Computed values

compound, space group, case, functional, remark, result, measured
ordered Ge0.5Si0.5O2, C2, uniaxial strain ε = -0.5% along [001], GGA-PBEsol, -, mean atomic volume 15.8 A^3/atom, -
La2LuTaO7, Cmmm, -, GGA-PBE, -, conduction-band effective mass 0.55 m_0, -
ordered Sn0.1Si0.9, I-4m2, -, GGA-PBEsol, -, ΔHf 0.06 eV atom⁻¹, -
ScYN2, P4/mmm, shear strain of +5.4% between the [001] and [110] directions, GGA-PBE, -, average nearest-neighbor distance ⟨dNN⟩ 2.362 angstrom; minimum first-shell distance around N 2.362 angstrom; largest N–ligand distance in the first coordination shell 2.369 angstrom, -
SnSe2, -, sheet, HSE06 hybrid DFT, -, calculated energy gap 1.47 eV, -
ReTaW2S8, P-6m2, uniaxial strain ε = +2% along [11-20], optB88-vdW, -, magnetic moment per atom 0.00 μB/atom, -
Bi3Al2Ga, P3m1, -, GGA-PBEsol, -, min. optical phonon freq. at Γ (imag. as negative) 27.93 cm⁻¹, -
Cu8O3S, P-42m, +2% uniaxial strain along [110], MACE-MPA-0+D3(BJ) (machine-learned potential), doubtful: it relaxed to a cell whose proportions differ from the given one's by over 8%, mean atomic volume 13.9 A^3/atom, -
LiAlO2, P63/mmc, -, SevenNet-l3i5 (machine-learned potential), without LO-TO splitting, ω_max(Γ) 962 cm⁻¹, -
Y2Tl2S3O, Pm, -, GGA-PBE, -, mean atomic volume 25.2 A^3/atom, -
Cd2ZnTe3, P3m1, -, GGA-PBEsol, -, mean atomic volume 32.1 A^3/atom, -
beta-sodium disulfide, P6_3/mmc, (0001) in-plane biaxial strain of +1%, GW (G₀W₀@PBEsol), -, calculated Eg (direct) 2.865 eV, -
HgMg2Te3, Imm2, -, GGA-PBE, -, mean atomic volume 35.2 A^3/atom, -
LaCuOSe (lanthanum copper oxyselenide), P4/nmm, (001) in-plane biaxial strain of -1%, GGA-PBE, -, a 4.034 angstrom; c 8.954 angstrom; calculated density 6.779 g/cm³; average nearest-neighbor distance ⟨dNN⟩ 2.449 angstrom; minimum first-shell distance around Se 2.523 angstrom; largest Se–ligand distance in the first coordination shell 2.523 angstrom, "unstrained LaCuOSe (P4/nmm): a = 4.067, c = 8.797 Å (diffraction)"
NbBiCs4I12, R-3m, -, r2SCAN meta-GGA, -, calculated Eg (direct) 0.443 eV, -
Cd6S3SeTe2, Pmm2, -, MACE-MPA-0 (machine-learned potential), -, "Voigt–Reuss–Hill shear modulus 13.79 GPa; E_VRH 37.32 GPa; VRH Poisson's ratio 0.353; speed of sound (longitudinal, polycrystalline) 3.461 km/s; polycrystalline shear wave velocity 1.648 km/s; elastic Debye temperature θD 177.4 K", -
Fe2PtNi9, Cmmm, -0.8% uniaxial strain along [100], GGA-PBEsol, -, magnetic moment per atom 0.94 μB/atom, -
ordered IrNiSi0.5Ge1.5, Pm, under an applied pressure of 4 GPa, TPSS, "doubtful: the k-mesh, or the interpolation on it, may be too coarse", average DOS within approximately ±0.2 eV of the Fermi level 0.317 states/eV per atom, -
AuGaPAs, Pm, -, PET-MAD-S 1.6 (machine-learned potential), without LO-TO splitting, ω_max(Γ) 362 cm⁻¹, -
LiBiO3 (lithium bismuthate), R-3, -, SevenNet-0+D3(BJ) (machine-learned potential), without LO-TO splitting, ω_max(Γ) 538 cm⁻¹, -
Al4GaInN6, P3m1, -, GGA-PBEsol, -, direction-averaged hole mass mh (harmonic mean) 0.760 m_0, -
AgLiTa2S6, Cmmm, at 3 GPa, revTPSS, -, average DOS within approximately ±0.2 eV of the Fermi level 0.197 states/eV per atom, -
CrZnNa2F7, Imma, -, PBE+U, -, mean atomic volume 13.3 A^3/atom, -
ordered Sc0.6Al0.4N, R-3m, "+2% equibiaxial strain in (11-20), other strain components zero", GGA-PBE, -, average nearest-neighbor distance ⟨dNN⟩ 2.185 angstrom; minimum first-shell distance around Sc 2.243 angstrom; largest Sc–ligand distance in the first coordination shell 2.256 angstrom, -